Calculated properties

Within DFT-LDA, Ba₂ZrTiO₆ [Fm-3m] is found to have a theoretical band gap of 2.21 eV. In experiments on Ba2ZrTiO6 (alloy, Pm-3m), the band gap is 3.3 eV (diffuse reflectance).

A sheet of WS2 (+1.5% uniaxial strain along a shortest lattice vector) was studied in DFT-LDA, where its theoretical smallest direct gap equals 1.796 eV.

Within SevenNet-0+D3(BJ) (machine-learned potential), zinc blende gallium antimonide is found to have a volume of 28.8 Å³ per atom.

ScInN2 [P4/mmm] was studied in WC+SOC, where its mean electron mass equals 0.09 electron masses.

GeSi₂O₆ [C222] (P = 3 GPa) was studied in SevenNet-0 (machine-learned potential), where its volume equals 14.5 Å³ per atom.

Co2P [Pnma] was studied in GGA-PBEsol (remark: doubtful), where its density of states within about 0.4 eV of the Fermi level equals 0.926 states/eV per atom.

Ir₄Ni₄Ge₃Si₅ [Pm] (under +3.6% shear between [100] and [001]) was studied in r²SCAN, where its density of states within about 0.4 eV of the Fermi level equals 0.310 states/eV per atom.

TaNb₃N₄ [Pmm2] was studied in GGA-PBE, where its lattice constant a equals 2.911 Å, its lattice constant b equals 2.912 Å, its lattice constant c equals 10.32 Å, its density equals 9.783 g/cm³ and its mean distance to the nearest neighbour equals 2.225 Å.

chalcopyrite cadmium silicon arsenide was studied in r²SCAN, where its mean electron mass equals 0.08 electron masses.

Within SCAN, AuCuSn₂ [R-3] (+2% biaxial strain parallel to (0001)) is found to have a theoretical band gap of 0.00 eV.

NiAs-type molybdenum mononitride (+0.75% biaxial strain parallel to (0001)) was studied in RPBE, where its density of states within about 0.2 eV of the Fermi level equals 0.471 states/eV per atom and its mean Fermi velocity equals 6.978 10⁵ m/s.

Within HSE06@PBE, K₂NaCl₃ [P-3m1] is found to have a theoretical smallest direct gap of 6.253 eV.

As2AlB3N6 [P3m1] (at 8 GPa) was studied in PBE+D3(BJ), where its density of states within about 0.4 eV of the Fermi level equals 0.178 states/eV per atom.

PbBiO2Cl [Cmcm] was studied in PET-MAD-S 1.6 (machine-learned potential), where its shear modulus (Hill average) equals 21.39 GPa and its Young's modulus (Hill average) equals 55.55 GPa.

Fe₃AlH [Pm-3m] was studied in r²SCAN, where its theoretical band gap equals 0.00 eV.

Ta₂MoN₃ [P-6] was studied in MACE-MPA-0 (machine-learned potential) (remark: without LO-TO splitting), where its top optical phonon equals 467 cm⁻¹.

WMoN₂ [Imm2] (uniaxial [100] strain of -2%) was studied in r²SCAN, where its density of states within about 0.2 eV of the Fermi level equals 0.508 states/eV per atom, its mean Fermi velocity equals 6.049 10⁵ m/s, its energy relative to the unstrained cell equals 7.646 meV/atom and its uniaxial stress, positive in tension equals -11.68 GPa.

Within r²SCAN, Al₆P₂As₃Sb [Cm] is found to have a theoretical band gap of 1.80 eV.

orthorhombic platinum silicide (P = 6 GPa) was studied in GGA-PBEsol, where its lowest optical phonon at the zone centre (negative if imaginary) equals 24.85 cm⁻¹.

marcasite iron disulfide [Pnnm] (uniaxial [001] strain of -1.6%) was studied in DFT-LDA, where its energy relative to the unstrained cell equals 3.194 meV/atom and its uniaxial stress, positive in tension equals -4.865 GPa.

marcasite-type RuSb2 [Pnnm] was studied in GGA-PBEsol, where its bulk modulus equals 132 GPa.

Within DFT-LDA, Sc₂AlN₃ [I4/mmm] is found to have a volume of 10.1 Å³ per atom.

Within MACE-MPA-0 (machine-learned potential), CaLaTa2O6 [Fm-3m] is found to have a volume of 13.2 Å³ per atom.

RbLaS2 [R-3m] (+1.6% uniaxial strain along [0001], other dimensions held) was studied in GGA-PBE, where its hole mass (harmonic mean over directions) equals 0.792 m_e.